First-principles data

formula; symmetry; system; theory; remark; result; observed
BeSb₄Si₂Zn; #82; -; PET-MAD-S 1.6 (machine-learned potential); without LO-TO splitting; top zone-centre optical mode 471 cm^-1; -
strontium indate; #4; -; HSE06; -; atomic volume 15.5 Å^3/atom; SrIn2O4 (Pnma): volume = 13.10 Å³/atom (diffraction)
ordered TiSSe₀.₅Te₀.₅; #156; -; BEEF-vdW; -; B_0 19 GPa; -
CaS₂Sn; #129; started as P21/m; LDA; -; formation energy per atom -1.53 eV per atom; -
BaGe₂PtSn; #107; -; MACE-MPA-0 (machine-learned potential); -; "C44 28.49 GPa; Poisson's ratio (Hill) 0.314; speed of sound (longitudinal, polycrystalline) 3.599 km/s; shear sound speed (polycrystalline) 1.873 km/s; Debye temperature (elastic) 216.0 K"; -
TiWAl; I4mm; -; optB88-vdW; -; C44 85.27 GPa; -
AgAsSe₂; #160; on the lattice of NaAsSe2; r2SCAN; -; computed direct band gap 0.730 eV; unstrained AgAsSe2 (rocksalt (B1), Fm-3m): band gap = 0.9 eV
LaNiO₂; #123; -0.8% biaxial strain in the (001) plane; PBEsol; -; softest optical mode frequency at q = 0 (negative if unstable) 106.6 cm^-1; -